Simulation summary

copper aluminum boride (CuAlB4) in #191
functional: DFT-r2SCAN
volume per atom: 8.4 Å^3/atom

LiNiN in P-6m2
functional: DFT-PBEsol
heat of formation: -0.06 eV per atom

YFe2Co2 intermetallic in #139
functional: DFT-r2SCAN
calculated density: 7.00 g/cm3
decomposition energy ΔEd (compound minus competing phases): 137 meV per atom
cohesive energy per atom: 4.62 eV per atom
electronic DOS g(EF): 0.55 per eV per atom

Sr3Mn2Sb2Te2 in #160
functional: DFT-r2SCAN
largest atom-resolved magnetic moment: 4.28 μ_B
volume magnetization μ0M: 0.00 T
energy gain of the FM state over the most stable alternative spin configuration: -206 meV per magnetic atom

zinc iron selenide (ZnFe2Se4) in #82
functional: DFT-HSE06
magnetic moment: 0.00 μB/atom

titanium palladium germanide (TiPdGe) in #62
functional: DFT-r2SCAN
magnetic moment: 0.00 μB/atom

cotunnite (lead(II) chloride)
functional: DFT-r2SCAN
volume per atom: 26.7 Å^3/atom
expt.: volume 25.91 Å³/atom (diffraction)

thallium cadmium fluoride (Tl2CdF4) in #164
functional: r²SCAN+rVV10
theoretical VBM–CBM gap: 3.35 eV

ZnAlSbTe in #25
functional: r²SCAN+rVV10
volume per atom: 28.7 Å^3/atom

cesium iron gold bromide (Cs2FeAuBr6) in #139
functional: r²SCAN+rVV10
magnetic moment: 0.00 μB/atom

UAsN in #129
functional: DFT-r2SCAN
exothermicity of the reaction with ice: 1.11 eV per molecule

CdAlGeN3 in #4
functional: HSEsol
theoretical VBM–CBM gap: 3.00 eV